compound, space group, system, expt., functional, volume per atom [Å^3/atom]
cubic magnesium orthogermanate (Mg2GeO4), Fd-3m, +3% strain applied along the [001] axis, unstrained Mg2GeO4 (Fd-3m): volume 10.01 Å³/atom (diffraction), PBEsol, 10.2
1T-palladium ditelluride, -, -2% strain applied along the [11-20] axis, "unstrained PdTe2 (P-3m1): volume 23.90 Å³/atom (113 K, diffraction)", HSE06, 24.3
cubic SbRh3, Pm-3m, -, -, LDA, 14.6
trigonal MgPd3Cu2, P-3m1, -, -, HSEsol, 13.6